DFT results

Calculations on Cu7MgS5Se3 in No. 156 (+1.5% biaxial strain in the (0001) plane) with HSE06 yield a calculated band-gap energy of 0.00 eV.
With TASK, we obtain for C27H22N2O in No. 2 (at 1 GPa) a calculated band-gap energy of 2.25 eV.
Measurements on unstrained CdP2 (phase not stated) find a band gap of 2.02 eV. With HSE12, we obtain for CdP2 in Pna21 (+2% biaxial strain in the (100) plane, other dimensions held) a calculated band-gap energy of 2.37 eV.
Measurements on GaInS3 (P61) find a band gap of 2.73 eV (imaging spectroscopic ellipsometry). Calculations on GaInS3 in No. 194 with optB88-vdW yield a calculated band-gap energy of 0.00 eV.
Calculations on HgCdBeSe3 in No. 156 with HSE06 yield a calculated band-gap energy of 1.23 eV.
Calculations on CdPI in No. 63 with HSE06+D3(BJ) yield a calculated band-gap energy of 0.00 eV.
With HSEsol, we obtain for Al2BN2As in P3m1 a calculated band-gap energy of 0.00 eV.
With rVV10, we obtain for C2H6N4Se2 in No. 14 (+1% biaxial strain in the (001) plane) a calculated band-gap energy of 1.11 eV.
With LDA, we obtain for Sr4Rh3P in Pmm2 a calculated band-gap energy of 0.00 eV.
In the lab, unstrained Ag2GeTe3 (phase not stated) shows a band gap of 0.25 eV (thermal gap, transport). With HSE06, we obtain for Ag2GeTe3 in No. 36 (-4.5% biaxial strain in the (100) plane) a calculated band-gap energy of 0.81 eV.
With LDA, we obtain for LuY4P5 in No. 87 a calculated band-gap energy of 0.00 eV.
With sX-LDA, we obtain for ThCuSbO in P4/nmm a calculated band-gap energy of 0.00 eV.
Calculations on BePb3S4 in P-43m with HSE06 (remark: doubtful) yield a calculated band-gap energy of 0.36 eV.
With LDA, we obtain for SnGeSeTe in R3m (+2% biaxial strain in the (10-10) plane) a calculated band-gap energy of 0.00 eV.
With HSE06, we obtain for GaNi5As in No. 123 a calculated band-gap energy of 0.00 eV.
With r²SCAN, we obtain for NbAlCN in No. 123 a calculated band-gap energy of 0.00 eV.